We ran MACE-MPA-0 (machine-learned potential) on Sc2NiGa in P4/mmm (remark: without LO-TO splitting) and found that its maximum zone-center phonon frequency (no LO-TO splitting) is 209 1/cm. When Al3BP3As in Pmm2 is calculated with PET-OMat-S (machine-learned potential) (remark: without LO-TO splitting), the maximum zone-center phonon frequency (no LO-TO splitting) is 635 1/cm. When ZrSn2S6 in R-3, No. 148 (fixed ZrSn2Se6 cell) is calculated with HSE06+D3(BJ) (remark: without LO-TO splitting), the maximum zone-center phonon frequency (no LO-TO splitting) is 317 1/cm. When MgCdZnSe3 in P3m1, No. 156 is calculated with HSE06 (remark: without LO-TO splitting), the maximum zone-center phonon frequency (no LO-TO splitting) is 302 1/cm. When In3Ga2B2N7 in R3m is calculated with PET-OMAD-S (machine-learned potential) (remark: without LO-TO splitting), the maximum zone-center phonon frequency (no LO-TO splitting) is 1204 1/cm. We ran MACE-MPA-0 (machine-learned potential) on SrYGa in P4/nmm (remark: without LO-TO splitting) and found that its maximum zone-center phonon frequency (no LO-TO splitting) is 139 1/cm. We ran PET-OMat-S (machine-learned potential) on PbSn in R-3m, No. 166 (-1% [1-100] uniaxial strain) (remark: without LO-TO splitting) and found that its maximum zone-center phonon frequency (no LO-TO splitting) is 156 1/cm. We ran GGA-PBEsol on TiGeP2O in Cc, No. 9 (remark: without LO-TO splitting) and found that its maximum zone-center phonon frequency (no LO-TO splitting) is 717 1/cm. When InGa2BSb4 in Pm, No. 6 (ε_biax = +2% in the (001) plane) is calculated with GGA-PBEsol (remark: without LO-TO splitting), the maximum zone-center phonon frequency (no LO-TO splitting) is 480 1/cm. When Sn4Se5 in I4/m, No. 87 is calculated with GGA-PBEsol (remark: without LO-TO splitting), the maximum zone-center phonon frequency (no LO-TO splitting) is 143 1/cm. We ran MACE-MPA-0 (machine-learned potential) on Ir2Ni in P-3m1, No. 164 (+2% [11-20] uniaxial strain) (remark: without LO-TO splitting) and found that its maximum zone-center phonon frequency (no LO-TO splitting) is 221 1/cm. When TaAl3 in P4/mmm is calculated with r²SCAN (remark: without LO-TO splitting), the maximum zone-center phonon frequency (no LO-TO splitting) is 304 1/cm. We ran r²SCAN on CsKLi2ZrSe4 in P2, No. 3 (remark: without LO-TO splitting) and found that its maximum zone-center phonon frequency (no LO-TO splitting) is 406 1/cm. When P4Se3 in Pnma, No. 62 (fixed As4Se3 cell) is calculated with rVV10 (remark: without LO-TO splitting), the maximum zone-center phonon frequency (no LO-TO splitting) is 451 1/cm. When MgHgZn2S4 in R3m, No. 160 is calculated with r²SCAN (remark: without LO-TO splitting), the maximum zone-center phonon frequency (no LO-TO splitting) is 383 1/cm. We ran r²SCAN on AgCd2Ga in R3m, No. 160 (fixed AgZn2Ga cell) (remark: without LO-TO splitting) and found that its maximum zone-center phonon frequency (no LO-TO splitting) is 257 1/cm. When zinc blende SiGe (at 4.5 GPa) is calculated with PET-OMAD-S (machine-learned potential) (remark: without LO-TO splitting), the maximum zone-center phonon frequency (no LO-TO splitting) is 426 1/cm. Experimentally, Si0.5Ge0.5 (diamond-type random alloy, Fd-3m) has a highest zone-centre phonon of 490 cm⁻¹ (film, 300 K, Raman scattering). When Y2LuGaO in P4/mmm, No. 123 (at 15 GPa) is calculated with HSE06 (remark: without LO-TO splitting), the maximum zone-center phonon frequency (no LO-TO splitting) is 550 1/cm. We ran PET-OMat-S (machine-learned potential) on AgPt5 in C2/m, No. 12 (remark: without LO-TO splitting) and found that its maximum zone-center phonon frequency (no LO-TO splitting) is 192 1/cm. We ran r²SCAN on Ga5N2As2Sb in R3m, No. 160 (ε_biax = +1% in the (0001) plane) (remark: without LO-TO splitting) and found that its maximum zone-center phonon frequency (no LO-TO splitting) is 631 1/cm. We ran GGA-PBEsol on orthorhombic ZnAs (at 4 GPa) (remark: without LO-TO splitting) and found that its maximum zone-center phonon frequency (no LO-TO splitting) is 266 1/cm. When Ba2SrS3 in Immm, No. 71 is calculated with SOGGA11 (remark: without LO-TO splitting), the maximum zone-center phonon frequency (no LO-TO splitting) is 183 1/cm. We ran SevenNet-l3i5 (machine-learned potential) on Ge3Si7 in Imm2, No. 44 (-0.5% [010] uniaxial strain) (remark: without LO-TO splitting) and found that its maximum zone-center phonon frequency (no LO-TO splitting) is 442 1/cm. Experimentally, Ge3Si7 (alloy, Fd-3m) has a highest zone-centre phonon of 499 cm⁻¹ (film, Raman). We ran GGA-PBEsol on NiCuAg3 in Cm (remark: without LO-TO splitting) and found that its maximum zone-center phonon frequency (no LO-TO splitting) is 205 1/cm. We ran r²SCAN on In2Ga3P2Sb3 in R3m, No. 160 (remark: without LO-TO splitting) and found that its maximum zone-center phonon frequency (no LO-TO splitting) is 344 1/cm. We ran PET-OMat-S+D3(BJ) (machine-learned potential) on InGa4P5 in I-4m2 (on the lattice of InGa4As5) (remark: without LO-TO splitting) and found that its maximum zone-center phonon frequency (no LO-TO splitting) is 332 1/cm. When Mg3BeSeTe3 in Pmm2 is calculated with HSE06 (remark: without LO-TO splitting), the maximum zone-center phonon frequency (no LO-TO splitting) is 440 1/cm. We ran HSE06 on Ca2PtAu in Amm2, No. 38 (remark: without LO-TO splitting) and found that its maximum zone-center phonon frequency (no LO-TO splitting) is 205 1/cm. When HfTiNbGe in P4mm (on the lattice of HfTiNbSn) is calculated with MACE-MPA-0 (machine-learned potential) (remark: without LO-TO splitting), the maximum zone-center phonon frequency (no LO-TO splitting) is 204 1/cm. When Sc2YN3 in P21/m, No. 11 is calculated with GGA-PBEsol (remark: without LO-TO splitting), the maximum zone-center phonon frequency (no LO-TO splitting) is 620 1/cm. When Ag8SF6 in R-3, No. 148 (ε_biax = +1.5% in the (10-10) plane) is calculated with r²SCAN (remark: without LO-TO splitting), the maximum zone-center phonon frequency (no LO-TO splitting) is 354 1/cm. We ran PET-OMat-S (machine-learned potential) on MgCd2HgTe4 in Pm (at 4 GPa) (remark: without LO-TO splitting) and found that its maximum zone-center phonon frequency (no LO-TO splitting) is 274 1/cm.